Q: What does HSEsol give for the (11-20) surface of BaIrIn2 (R3m) (7.0 Å film)?
A: The calculated VBM–CBM gap is 0.00 eV.

Task: estimate the DD-RSH-CAM result for Al2B3Ga2InP8 (P2).
Answer: calculated VBM–CBM gap 1.34 eV

Task: estimate the HISS result for a (11-20) film of FrCrSe2 (about 8 Å thick (on the ordered crystal's own axes), with Cs for the outermost Fr).
Answer: calculated VBM–CBM gap 1.46 eV

Q: What does HISS give for the SbTi3(101) surface (I4/mcm) (11.6 Å thick film)?
A: The calculated VBM–CBM gap is 0.00 eV.
When bulk SbTi3 (Pm-3n) is measured, the band gap is 0 eV (a metal, no gap).

Q: What does PBEsol+DMFT give for the beta-Cr2N(10-10) surface (P-31m) (8.2 Å thick film)?
A: The calculated VBM–CBM gap is 0.00 eV.
In the lab, bulk Cr2N (P-31m) shows a band gap of 0 eV (metallic, no gap).

Q: What does HSE06 give for CaIrO4 (P2_1/c)?
A: The calculated VBM–CBM gap is 0.00 eV.

Q: What does LDA+SOC give for the Si3U(111) surface (Pm-3m) (11.5 Å thick film)?
A: The calculated VBM–CBM gap is 0.00 eV.
When bulk Si3U (cubic, Pm-3m) is measured, the band gap is 0 eV (metallic, no gap).

Q: What does HISS give for the AgGaSTe(010) surface (Cc) (4.2 Å thick film)?
A: The calculated VBM–CBM gap is 3.31 eV.